Simulation summary

With HSE, we obtain for LiAgSr2As2 in P-4m2 a ΔE_mix vs. P4/nmm LiSrAs and P4/nmm AgSrAs of -14.66 meV per atom. Calculations on V4C2AsSe in P-6m2 with AM05 yield a N(E) within ~0.2 eV of E_F of 0.689 states/eV per atom. With mBEEF, we obtain for ordered Ba0.75Ca0.25Se in Cmmm a harmonic mean of the directional hole effective masses of 0.567 mₑ. Calculations on rhombohedral perovskite KNbO3 with HISS yield a calculated VBM–CBM gap of 4.37 eV. With GGA-PBEsol, we obtain for NaAsSe3 in C2/m a polycrystalline shear wave velocity of 1.043 km/s and a Debye temperature from elastic wave velocities of 118.5 K. Calculations on KRhS2 in P-3m1 with r²SCAN yield a mean atomic volume of 20.2 Å^3/atom. With mTASK, we obtain for PtTe in P42/mmc a N(E) within ~0.2 eV of E_F of 0.066 states/eV per atom. Calculations on MgHg2S3 in Imm2 with HSE yield a calculated VBM–CBM gap of 1.51 eV. Calculations on KLaBaF6 in P-6 (cell parameters taken from KLaPbF6) with RS-DDH yield a calculated VBM–CBM gap of 11.62 eV. With DFT-LDA, we obtain for SrAg2S2 in I4/mmm a formation energy from the elements of -0.90 eV atom⁻¹. Calculations on AgCu5 in P4/mmm with LDA (VWN) yield a calculated VBM–CBM gap of 0.00 eV. With PET-MAD-S 1.6 (machine-learned potential), we obtain for Cs2Na2PoTe in Imma a polycrystalline shear wave velocity of 1.304 km/s and a Debye temperature from elastic wave velocities of 125.2 K. Calculations on SiP in P-3m1 (-2% biaxial strain in the (0001) plane) with r2SCAN+rVV10 yield a mean atomic volume of 20.2 Å^3/atom. In the lab, unstrained SiP (Cmc21) shows a volume of 20.64 Å³/atom (293 K, diffraction). With GGA-PBEsol, we obtain for V6IrGe in Pm-3 an incompressibility of 226 GPa. With r²SCAN, we obtain for Cs3SO4Cl in P-43m (remark: doubtful) a harmonic mean of the directional hole effective masses of 5.737 mₑ. Calculations on BeTe in P42/mnm (uniaxially strained by +2% along [110], zero transverse strain) with r²SCAN yield a static relative permittivity of 8.0.